Calculated properties

Calculations on ordered Sn<sub>0.5</sub>Si<sub>4.5</sub>C (P3, No. 143) with PET-OMAD-S (machine-learned potential) yield a volume of 17 Å^3/atom. Calculations on rock-salt MgS (Fm-3m) (-2% biaxial strain in the (001) plane) with DFT-LDA yield a volume of 16 Å^3/atom. In experiments on unstrained MgS (Fm-3m), the volume is 17.61 Å³/atom (diffraction). With MACE-MPA-0 (machine-learned potential), we obtain for zinc-blende AlAs (+1.5% [111] uniaxial strain) a volume of 24 Å^3/atom. In experiments on unstrained AlAs (F-43m), the volume is 22.67 Å³/atom (diffraction). Calculations on Cs2SnBr6 (Fm-3m) with rSCAN yield a volume of 37 Å^3/atom. With DFT-LDA, we obtain for ZrTiSi4 (Pmmn) (+1% biaxial strain in the (010) plane) a volume of 15 Å^3/atom. Calculations on Au<sub>5</sub>CoSn<sub>6</sub> (P-3m1, No. 164) with vdW-DF yield a volume of 25 Å^3/atom. Calculations on GeO<sub>4</sub>W (Pnna, No. 52) (ε<sub>biax</sub> = +1% in the (010) plane) with DFT (r2SCAN) yield a volume of 13 Å^3/atom. Calculations on CrMnSe<sub>2</sub> (P-3m1, No. 164) (at 2.5 GPa) with DFT-LDA (remark: not the ground state; doubtful: it relaxed to a cell whose proportions differ from the given one's by over 8%) yield a volume of 14 Å^3/atom. Calculations on Ge<sub>2</sub>Sb<sub>2</sub>Se<sub>2</sub>Te<sub>3</sub> (Cm, No. 8) with DFT (r2SCAN) yield a volume of 30 Å^3/atom. With DFT (PBE), we obtain for Ag<sub>6</sub>BiGa (Pmm2, No. 25) (ε<sub>biax</sub> = -2.25% in the (001) plane) a volume of 20 Å^3/atom. Calculations on Bi<sub>3</sub>SbSe<sub>3</sub>Te<sub>3</sub> (Cm, No. 8) (ε<sub>biax</sub> = +1% in the (001) plane) with DFT-LDA yield a volume of 30 Å^3/atom. Calculations on cubic SeZn with PBE+D3(BJ) yield a volume of 23 Å^3/atom. Experimentally, it has a volume of 22.55 Å³/atom (diffraction).